First-principles data

| crystal | symmetry | system | functional | remark | result | experimental value |
|---|---|---|---|---|---|---|
| TiZrHfN$_2$ | R3m, no. 160 | - | HSEsol | - | volume 12.8 Å³/atom | - |
| K2AsBr5 | C2 | - | HSE06 | - | computed smallest direct gap 2.903 eV | - |
| RuZr$_5$ | Cmmm, no. 65 | - | r2SCAN | without LO-TO splitting | highest zone-center phonon 202 cm-1 | - |
| GaYSc$_2$N$_4$ | R3m, no. 160 | - | PET-OMat-S (machine-learned potential) | - | formation energy -1.38 eV/atom | - |
| NbInNa$_2$O$_4$ | I-42m, no. 121 | - | r2SCAN | - | hole mass (harmonic mean over directions) 1.850 m_e | - |
| CuAgAu | I4mm, no. 107 | - | PET-OMAD-S (machine-learned potential) | - | lowest optical phonon at the zone centre (negative if imaginary) 87.29 cm⁻¹ | - |
| Ruddlesden-Popper ZrBa$_2$O$_4$ | - | (001) biaxial strain, ε = -3% | rVV10 | - | energy relative to the unstrained cell 25.18 meV/atom; mean in-plane stress, positive in tension -8.151 GPa | - |
| Zr$_2$Ta$_2$GeSi | P4mm, no. 99 | - | vdW-DF3-opt1 | doubtful: it includes the strain energy of another functional's geometry | formation energy -0.30 eV/atom | - |
| Pt$_2$Si | I4/mmm, no. 139 | (100) biaxial strain, ε = +2.4% | PET-OMAD-S (machine-learned potential) | - | volume 15.4 Å³/atom | unstrained Pt2Si (I4/mmm): volume 15.49 Å³/atom (diffraction) |
| AuLa$_2$Ge | Amm2, no. 38 | - | PBEsol | - | lowest optical phonon at the zone centre (negative if imaginary) 73.40 cm⁻¹; electron-phonon coupling constant λ 0.899; electrons' mean free path at 300 K 2.285 nm | - |
| TiCu3Al2 | P4/mmm | - | PBEsol | - | magnetic moment 0.12 μB/atom | - |
| FeCr$_3$Mo$_2$ | R-3m, no. 166 | under uniaxial strain of +3% in the [11-20] direction, other dimensions fixed | r2SCAN | without LO-TO splitting | highest zone-center phonon 352 cm-1 | - |
| WTiV$_2$S$_8$ | Pmm2, no. 25 | - | optB86b-vdW | doubtful: it includes the strain energy of another functional's geometry | formation energy -1.08 eV/atom | - |
| ZnRh$_2$Ta | I4/mmm, no. 139 | - | PBEsol | without LO-TO splitting | highest zone-center phonon 218 cm-1 | - |
| Al$_2$Ga$_2$Te$_3$SSe$_2$ | P1, no. 1 | - | HSE06 | - | hole mass (harmonic mean over directions) 0.799 m_e; energy of mixing from GaAlS2Se and GaAlTe2Se in the Cm structure 10.31 meV/atom | - |
| AgIO$_3$ | R3m, no. 160 | - | vdW-DF3-opt2 | doubtful: the cell is unstable against strain in DFT | elastic constant C11 24.89 GPa; elastic constant C12 50.39 GPa; elastic constant C13 14.93 GPa; elastic constant C33 41.62 GPa; elastic constant C44 -6.34 GPa | - |
| AlScN$_2$ | P-4m2, no. 115 | (001) biaxial strain, ε = -2% | LC-ωPBE | - | computed smallest direct gap 9.572 eV | - |
| Au$_2$Mg$_2$Ca | I4/mmm, no. 139 | - | HSE06 | - | formation energy -0.60 eV/atom | - |
| Cu$_3$TlS$_2$ | P-3m1, no. 164 | - | PBEsol | doubtful: two programs disagree under PBEsol | lowest optical phonon at the zone centre (negative if imaginary) 42.16 cm⁻¹ | - |
| Lu$_2$SrS$_2$H$_4$ | I4/mmm, no. 139 | under uniaxial strain of +1% in the [100] direction, other dimensions fixed | r2SCAN | - | energy relative to the unstrained cell 0.744 meV/atom; uniaxial stress, positive in tension 1.611 GPa | - |
| Rh$_2$LaGeP | I4mm, no. 107 | - | r2SCAN+rVV10 | - | density of states within about 0.2 eV of the Fermi level 0.588 states/eV per atom | - |
| IO2F | Cc | +1% biaxial strain in the (010) plane | r2SCAN+D3(BJ) | doubtful: it relaxed to a cell whose proportions differ from the given one's by over 8% | computed band gap 3.46 eV | - |
| Cu$_2$B$_2$STe$_2$Se | C2, no. 5 | - | v2-sregTM | - | computed smallest direct gap 0.986 eV | - |
| LaAuSO2 | P21 | - | HSE06 | - | volume 20.5 Å³/atom | - |